Zr2Co [I4/mcm] was studied in r2SCAN meta-GGA, where its E_f equals -0.17 eV per atom. Experimentally, Zr2Co (I4/mcm) has a formation enthalpy of -79.3 kJ/mol (by direct synthesis calorimetry).
the BaAlGe(10-13) surface [#194] was studied in r2SCAN meta-GGA, where its workfunction equals 2.74 eV.
KNa2PO4 [#114] was studied in HSE06 hybrid DFT, where its calculated E_g^dir equals 5.93 eV.
Within HSE06 hybrid DFT, Pb4MgSe5 [#87] is found to have a calculated E_gap of 1.29 eV.
MgGe3Te4 [#160] (carriers: holes, per-atom: 0.05) was studied in r2SCAN meta-GGA, where its r2SCAN superconducting transition temperature at a doping of 0.05 holes per atom equals 0.6 K, its r2SCAN-based critical temperature for superconductivity in anisotropic theory under p-type doping of 0.05 holes per atom equals 0.6 K, its EPC constant λ at a p-type doping level of 0.05 holes/atom (r2SCAN) equals 0.43 and its logarithmic average phonon frequency ω_log at 0.05 holes per atom in r2SCAN equals 9.4 meV.
Ag4Ni2(TeO6)(TeO3) [Cm] was studied in r²SCAN+U, where its E_f equals -0.87 eV per atom.
Within r²SCAN's bands fitted to HSE06's (with spin-orbit coupling), AgCu3O2 [#166] (temperature: 900, bands: hse06, doping: 19) is found to have a bandgap of the input band structure (HSE06 with spin-orbit coupling, negative if the bands overlap) of 1.82 eV.
Sr2Tl [#189] was studied in r2SCAN meta-GGA, where its E_f equals -0.39 eV per atom.
Within r2SCAN meta-GGA, BeAl2Ta2O9 [#9] is found to have a volume of 9.9 Å³ per atom.
Within r2SCAN meta-GGA, Zr3Mo3SiC5 [R3m] is found to have a spread of SC gap Δ(k) over the FS, r2SCAN of 106 %, a r2SCAN superconducting coherence length in the clean limit of 54 nm, a clean-limit London penetration depth (r2SCAN) of 106 nm, a λ⟨ω²⟩ (r2SCAN) of 702 meV² and a logarithmic average phonon frequency ω_log of 23.2 meV.
Within r2SCAN meta-GGA, the TiNbRu2(0 4 1) surface [#65] is found to have a workfunction of 4.48 eV.
Within r2SCAN meta-GGA, La8Ti2Nb2W12O51 [#147] is found to have a compression modulus of 204 GPa.
Ni3PdZn4 [I4/mmm] was studied in r2SCAN meta-GGA, where its E_f equals -0.30 eV per atom.
the TiWIr2Pt2Zn2(1 1 2) surface [#115] was studied in r2SCAN meta-GGA, where its surface energy per unit area equals 2.00 J/m^2.
SmAuBi2 [#129] was studied in GGA-PBEsol, where its rigidity modulus equals 26 GPa and its Young's modulus E equals 69 GPa.
Within r2SCAN meta-GGA, CoHfTe [#216] is found to have a transport spin polarisation P_t (negative for minority spin) of 0.00 %, a smallest principal plasma frequency of 4.18 eV, a largest plasma energy ħω_p along any direction of 4.18 eV, a resistivity–mean free path product of 12.0 10⁻¹⁶ Ω m², a ρλ figure of merit along the optimum axis of 12.0 10⁻¹⁶ Ω m² and a resistivity–mean free path product along the least favorable axis of 12.0 10⁻¹⁶ Ω m².
Nd2SmGa5O12 [#142] was studied in r2SCAN meta-GGA (remark: 4f moments left out), where its magnetic moment equals 0.00 μ_B/atom.
Within GGA-PBEsol, the V2Be3Zn(10-12) surface [#194] is found to have a surface energy per unit area of 2.89 J/m^2.
Pt2HfO6 [#58] (temperature: 300) was studied in r2SCAN meta-GGA, where its lattice thermal conductivity κ_L in the c direction at 300 K from the phonon BTE with the r2SCAN functional equals 48.41 W/m-K.
Within r2SCAN meta-GGA, FeCoGe2 [#4] is found to have a volume of 12.5 Å³ per atom.
Within r2SCAN meta-GGA, HfNb3C3N [#123] is found to have a mass per unit volume of 9.22 g/cc, an energy relative to competing phases of 12 meV per atom, an E_coh per atom of 7.62 eV per atom and a DOS(E_F) of 0.38 per eV per atom.
HfZr6TaN8 [#225] was studied in GGA-PBEsol, where its mass per unit volume equals 9.15 g/cc, its energy relative to competing phases equals 47 meV per atom and its DOS(E_F) equals 0.31 per eV per atom.
Within r2SCAN meta-GGA, jadeite (NaAlSi2O6) is found to have a magnetic moment of 0.00 μ_B/atom.
Within HSE06 hybrid DFT, ordered NaTa0.5Nb0.5O2 [#6] is found to have a calculated E_gap of 0.72 eV.